First-principles data

According to SevenNet-l3i5 (machine-learned potential), Be2SSe [#122] (at 12 GPa) has a volume of 14 Å³ per atom.
According to r2SCAN+rVV10+SOC, MnPtS4 [#10] (remark: not the ground state) has a maximum local spin moment of 3.202 Bohr magnetons and a magnitude of the largest atomic orbital magnetic moment of 0.003 Bohr magnetons.
According to DFT-r2SCAN, Pt2MoW [#139] has a phonon-limited basal-plane resistivity at room temperature of 32.74 μΩ cm, a ρph(300 K) along c of 24.16 μΩ cm, a λe-ph of 0.642 and an electronic MFP λe (T = 300 K) of 4.545 nm.
According to WC, L21 InCu2Zr has a N(E) within ~0.2 eV of EF of 0.340 states/eV per atom and a ⟨vF⟩ of 6.799 10⁵ m/s.
At the DFT (LDA) level, rhombohedral boron nitride (+2% uniaxial strain along [11-20], other dimensions held) shows an elastic strain energy of 9.528 meV per atom and a σ_uniaxial (tensile > 0) of 17.57 GPa.
At the DFT-PBEsol level, Rh4TiScGe4 [#65] shows a formation energy from the elements of -0.6 eV/atom.
At the r2SCAN+D3(BJ) level, VMgI4 [#166] (+1.2% uniaxial strain along [11-20]) shows a net spin moment of 0.5 Bohr magnetons per atom.
At the LMBJ level, AuLaSrSTe2 [#63] shows a conduction-band effective mass of 0.49 m0.
At the HSE06+D3(BJ) level, WTaSe3S [#6] (+1.5% biaxial strain in the (001) plane) (remark: doubtful: the cells may differ in a second way, such as a distortion that only some of them made, so their differences needn't come from the stated change) shows a N(E) within ~0.2 eV of EF of 0.350 states/eV per atom and an elastic strain energy of 6.175 meV per atom.
According to SevenNet-l3i5+D3(BJ) (machine-learned potential), NbS2F2 [#2] has a volume of 17 Å³ per atom.
At the DFT-PBEsol level, Ta2AlLaO8 [#44] shows a transverse sound velocity vt of the polycrystalline aggregate of 2.569 km/s and a Debye temperature (elastic) of 365.8 K.
At the r2SCAN+D3(BJ) level, Ti3S3Se2Te [R3] shows a min. optical phonon freq. at Γ (imag. as negative) of 102.4 cm^-1.
According to HISS+SOC, CaAgCu4 [F-43m] has a N(E) within ~0.2 eV of EF of 0.349 states/eV per atom.
At the r2SCANh level, Sn2PtFeNb2 [#122] (+3% biaxial strain in the (100) plane) shows a theoretical bandgap energy of 1.1 eV.
At the DFT-PBEsol level, Zn2PtSc3 [#164] shows a formation energy from the elements of -0.7 eV/atom.
According to DFT-r2SCAN, AlB3P2As2 [P3m1] (-2% biaxial strain in the (0001) plane) has a theoretical bandgap energy of 0.0 eV.
At the LC-ωPBE level, monoclinic zirconium molybdate [#15] (-2.25% uniaxial strain along [001]) shows a theoretical bandgap energy of 9.8 eV.
At the DFT-HSE06 level, Cu3Au-type Pt3V (+2% uniaxial strain along [111], other dimensions held) shows a theoretical bandgap energy of 0.0 eV.
According to SevenNet-0 (machine-learned potential), MgSr2BaO [#123] has a VRH shear modulus G of 13.90 GPa, an E_VRH of 36.43 GPa, a max. Γ phonon freq. (computed cell) of 167.8 cm^-1, a Poisson's ratio (Hill) of 0.310, an isotropic aggregate VP of 3.692 km/s and a transverse sound velocity vt of the polycrystalline aggregate of 1.936 km/s.
At the DFT-HSE06 level, Hf4SnPbAs6 [I-42m] (+0.8% biaxial strain in the (100) plane) shows an elastic strain energy of 2.179 meV per atom and an average in-plane normal stress (+ tensile, − compressive) of 2.004 GPa.
At the DFT-PBEsol level, Ag4K3RbSe4 [#107] (remark: doubtful) shows a hole effective mass (harmonic mean over directions) of 0.278 m0.
At the DFT-PBEsol level, CdHg2Zn2Te5 [R3m] shows a bulk modulus K of 44 GPa.
Experiment gives unstrained AlAs (F-43m) a smallest direct gap of 3.0 eV (approximate). According to DFT-r2SCAN, cubic aluminum arsenide (-1.5% biaxial strain in the (001) plane) has a theoretical Eg (direct) of 2.716 eV.
At the DFT (LDA) level, nickel diarsenide (NiAs2) [#15] shows a Debye temperature (elastic) of 361.1 K.
In experiments on unstrained LuTaO4 (M'-type fergusonite, P2/a, P2/c), the electronic permittivity is 4.18 (ceramic, 300 K, infrared reflectivity fit). At the r2SCAN+D3(BJ) level, lutetium tantalate (LuTaO4) [#88] (on the lattice of LuVO4) shows an average ε∞ of 4.447, a directionally averaged long-wavelength refractive index of 2.109 and a ne − no of -0.022.
At the DFT-r2SCAN level, In3Al2As3Sb2 [R3m] shows a min. optical phonon freq. at Γ (imag. as negative) of 29.98 cm^-1.
According to rVV10, SnPd5Se2 [#139] (-1.5% biaxial strain in the (001) plane) (remark: without LO-TO splitting) has a maximum zone-center phonon frequency (no LO-TO splitting) of 213 cm^-1.
According to rVV10, TaTi2S5Se [#156] (at 6 GPa) has a volume of 18 Å³ per atom.
At the DFT-PBEsol level, NiAuHf2 [#38] shows a volume of 18 Å³ per atom.
Measurements on MgAl2S4 (Pnma) find a volume of 19.10 Å³/atom (diffraction). At the TM level, magnesium thioaluminate (MgAl2S4) [#111] shows a volume of 21 Å³ per atom.
At the DFT-PBEsol level, AlW2C [#194] (-2.25% biaxial strain in the (10-10) plane, other dimensions held) shows a N(E) within ~0.2 eV of EF of 0.557 states/eV per atom, an elastic strain energy of 24.15 meV per atom and an average in-plane normal stress (+ tensile, − compressive) of -13.95 GPa.
At the DFT-PBEsol level, Pb4Hg2Se5Te [P-3m1] shows a formation energy from the elements of -0.4 eV/atom.